DFT-PBEsol run on tetragonal BCr finished: incompressibility = 323 GPa [experiment: BCr (Cmcm): bulk modulus = 269 GPa (powder, X-ray diffraction under hydrostatic compression)]
DFT-r2SCAN run on CoGaMnV (#216) finished: incompressibility = 89 GPa
r²SCAN+rVV10 run on Ga₄SSe₃ (#186) finished: incompressibility = 33 GPa
DFT-r2SCAN run on COsV₂ (#194) finished: incompressibility = 305 GPa